Simulation summary

trigonal Cd3Zn5S6Te2 (P3m1, no. 156) / DFT (r2SCAN) / calculated band-gap energy 0.73 eV
Mg2Zn3Se3Te2 (R3m), at 1 GPa / SOGGA / hole eff. mass (directional harmonic avg.) 0.303 m_e
trigonal KCuMnCl6 (P312, no. 149) / MACE-MPA-0 (machine-learned potential) / average volume per atom 27.3 Å³ per atom
monoclinic Fe6PtPd (Cm, no. 8) / DFT (r2SCAN) / average volume per atom 13.1 Å³ per atom
DyAgCu4 (F-43m), on the lattice of UAgCu4 / DFT (PBEsol) / D(E) averaged from about 0.2 eV below to about 0.2 eV above E_F 1.448 states/eV per atom / spin polarization near E_F -60.88 % / maximum local spin moment 4.766 Bohr magnetons
tetragonal TaTi5Co2 (P-4m2, no. 115) / EAM (force field) (remark: doubtful: the cell is unstable against strain in DFT) / G_Hill 36.37 GPa / polycrystalline Young's modulus (Hill) 99.09 GPa / elastic tensor component C11 244.2 GPa / elastic tensor component C12 57.57 GPa / elastic tensor component C13 56.77 GPa / elastic tensor component C33 248.6 GPa
rhombohedral TlInF6 (R-3, no. 148) / DFT (r2SCAN) / formation energy per atom -2.39 eV atom⁻¹
rhombohedral SnBiSe3 (R-3, no. 148), +1.6% biaxial strain in the (0001) plane, other dimensions held / HSE06+D3 / calculated band-gap energy 0.59 eV
Sc5AsTe4 (Immm) / hybrid DFT (HSE06) / calculated band-gap energy 0.00 eV
tetragonal FeIr6Al (P4/mmm, no. 123), spins up-up-down / vdW-DF-cx / D(E) averaged from about 0.4 eV below to about 0.4 eV above E_F 0.963 states/eV per atom / spin polarization near E_F 5.14 % / maximum local spin moment 2.230 Bohr magnetons
tetragonal Sr3TiSiO7 (I4mm, no. 107) / DFT (PBEsol) / static k value 144.6
hexagonal Y3Ni2Hg3 (P-62m, no. 189) / MACE-MPA-0 (machine-learned potential) / elastic tensor component C44 29.98 GPa / Poisson's ratio ν_H in the Hill approximation 0.321 / longitudinal acoustic velocity (polycrystalline average) 3.349 km/s / transverse acoustic velocity v_T in polycrystalline form 1.720 km/s / Debye temperature Θ_D from the average sound velocity 204.9 K
U2N2Te (P-3m1) / DFT (PBEsol) / bulk modulus B_0 125 GPa
hexagonal Mg2ZnBN3 (P63/mmc, no. 194), -1.5% biaxial strain in the (0001) plane / hybrid DFT (HSE06) / calculated E_g (direct) 2.166 eV / hole eff. mass (directional harmonic avg.) 0.510 m_e / ΔE vs. the undeformed cell 4.614 meV per atom / direction-averaged in-plane stress σ_ip (positive for tension) -4.158 GPa
Zr2NbReS8 (Imm2), +0.75% uniaxial strain along [001] / r²SCAN+D3(BJ) / average volume per atom 20.3 Å³ per atom
MnMoRh2 (P4/mmm) / DFT (PBEsol) (remark: not the ground state) / elastic tensor component C13 180.2 GPa / elastic tensor component C33 374.6 GPa / elastic tensor component C44 151.6 GPa / maximum local spin moment 3.152 Bohr magnetons / Poisson's ratio ν_H in the Hill approximation 0.265 / longitudinal acoustic velocity (polycrystalline average) 5.820 km/s
VMo2NbO8 (P2/m), +0.5% biaxial strain in the (100) plane / DFT (r2SCAN) / maximum first-shell bond length around oxygen 2.046 Å / strain perpendicular to the (100) plane -0.574 %
tetragonal CsLi2Br3 (P-4m2, no. 115) / AM05 / average volume per atom 30.9 Å³ per atom
rhombohedral Pd2NiIn4 (R-3m, no. 166) / SevenNet-l3i5 (machine-learned potential) / formation energy per atom -0.27 eV atom⁻¹
tetragonal TiCo4Al3 (I4/mmm, no. 139), at 12 GPa / DFT (r2SCAN) / unit-cell edge length a 3.966 Å / lattice parameter c 11.27 Å / D_calc 6.827 g/cc / mean NN distance 2.419 Å / shortest Co nearest-neighbour distance 2.412 Å / maximum first-shell bond length around cobalt 2.442 Å
monoclinic MgIn2SeSTe2 (Pc, no. 7) / hybrid DFT (HSE06) / formation energy per atom -0.74 eV atom⁻¹
SnPb5SeTe5 (Pm) / PET-OMat-S (machine-learned potential) (remark: without LO-TO splitting) / highest Γ-point phonon frequency 124 cm-1
trigonal CaSnTeO6 (P312, no. 149) / mBJ / effective mass of electrons 0.60 m_e
hexagonal W3Se2Te4 (P-6m2, no. 187) / r²SCAN+rVV10 / average volume per atom 24.8 Å³ per atom
hexagonal Co6BSn2 (P-62m, no. 189) / DFT (r2SCAN) / net spin moment 0.87 μ_B/atom
GeWSSe3 (Pm), on the lattice of SnWSSe3 / DFT (LDA) / calculated band-gap energy 0.00 eV
monoclinic C6H9GaF3NO (P21/c, no. 14) / vdW-DF-C09 / formation energy per atom -0.68 eV atom⁻¹
rhombohedral Mo2Co3 (R-3m, no. 166), on the lattice of Fe2Co3 / DFT (PBEsol) / D(E) averaged from about 0.2 eV below to about 0.2 eV above E_F 1.446 states/eV per atom / spin polarization near E_F -17.54 % / maximum local spin moment 1.017 Bohr magnetons
orthorhombic C8O4Se2 (Pnnm, no. 58) / revM11 / calculated E_g (direct) 7.167 eV
CH4N2O (P21212), at 2 GPa / rVV10 (remark: without LO-TO splitting) / highest Γ-point phonon frequency 3479 cm-1
CdGeP2 chalcopyrite, +4.5% biaxial strain in the (001) plane / DFT (LDA) / average volume per atom 22.5 Å³ per atom [experiment: unstrained CdGeP2 (I-42d): volume 22.15 Å³/atom (diffraction)]
3R-TaSe2, at 6 GPa / DFT (LDA) / average volume per atom 19.0 Å³ per atom [experiment: TaSe2 (P63/mmc) at ambient pressure: volume 21.58 Å³/atom (diffraction)]